{"compound": "KBiZr2O6", "space_group": "P4mm", "method": "r2SCAN meta-GGA", "V/N [Å^3/atom]": 14.6}
{"compound": "CaCdSn₃O₈", "space_group": "Cm", "method": "MACE-MPA-0+D3(BJ) (machine-learned potential)", "V/N [Å^3/atom]": 13.9}
{"compound": "TaPbP", "space_group": "P4/nmm", "method": "HSE06 hybrid DFT", "V/N [Å^3/atom]": 19.9}
{"compound": "quaternary Heusler MnCoNiSn", "method": "AM05", "V/N [Å^3/atom]": 13.0}
{"compound": "rhombohedral NiF3", "space_group": "R-3c", "method": "AM05", "V/N [Å^3/atom]": 10.9}
{"compound": "full-Heusler YPd₂Sn", "experiment": "volume = 18.96 Å³/atom (diffraction)", "method": "r2SCAN+SOC", "V/N [Å^3/atom]": 19.2}
{"compound": "V₆NbMo", "space_group": "Amm2", "method": "MACE-MPA-0 (machine-learned potential)", "V/N [Å^3/atom]": 14.3}
{"compound": "Tl₂Pb₂S₃", "space_group": "C2/m", "system": "under biaxial strain of -2% in the (001) plane", "method": "vdW-DF-cx", "V/N [Å^3/atom]": 27.5}
{"compound": "Y₃Au₂Zn", "space_group": "P4/mmm", "method": "AM05", "V/N [Å^3/atom]": 22.2}
{"compound": "SrBeSbH", "space_group": "P3m1", "method": "r2SCAN meta-GGA", "V/N [Å^3/atom]": 19.2}
{"compound": "laitakarite (Bi₄Se₃)", "space_group": "R3̄m", "experiment": "volume = 30.08 Å³/atom (diffraction)", "method": "vdW-DF-cx", "V/N [Å^3/atom]": 30.8}
{"compound": "Pb2Hg2Se3Te", "space_group": "P3m1", "method": "HSE06 hybrid DFT", "V/N [Å^3/atom]": 35.6}
{"compound": "AuGePSe", "space_group": "R3m", "method": "OFR2", "V/N [Å^3/atom]": 22.5}
{"compound": "Ag2PbSnS2Se2", "space_group": "C2", "method": "r2SCAN meta-GGA", "V/N [Å^3/atom]": 26.2}
{"compound": "orthorhombic tridymite (SiO2)", "space_group": "C2221", "system": "-1% biaxial strain in the (100) plane", "experiment": "unstrained SiO2 (C2221): volume = 15.08 Å³/atom (diffraction)", "method": "HSE06 hybrid DFT", "V/N [Å^3/atom]": 15.1}
{"compound": "chalcopyrite CdSiSb₂", "method": "DFT (PBEsol)", "V/N [Å^3/atom]": 29.9}
{"compound": "In₃Al₄P₇", "space_group": "R3m", "method": "DFT (PBEsol)", "V/N [Å^3/atom]": 22.5}
{"compound": "Pd₁₀CoNi", "space_group": "I4/mmm", "method": "r2SCAN meta-GGA", "V/N [Å^3/atom]": 14.4}
{"compound": "LaAgTe", "space_group": "P4/nmm", "method": "r2SCAN meta-GGA", "V/N [Å^3/atom]": 29.7}
{"compound": "Mg₂CdHg₂Te₅", "space_group": "R3m", "method": "r2SCAN meta-GGA", "V/N [Å^3/atom]": 34.8}
{"compound": "Li₃YSc₂S₃Te₃", "space_group": "P31m", "system": "under biaxial strain of +1.6% in the (101̄0) plane", "method": "DFT (PBEsol)", "V/N [Å^3/atom]": 24.6}
{"compound": "Ti3Sn", "space_group": "Pm-3m", "method": "vdW-DF3-opt1", "V/N [Å^3/atom]": 17.4}
{"compound": "Ca₂ScAg₃", "space_group": "P4/mmm", "method": "GAM", "V/N [Å^3/atom]": 25.5}
{"compound": "VPd₂Ni", "space_group": "P4/mmm", "method": "DFT (PBEsol)", "V/N [Å^3/atom]": 13.1}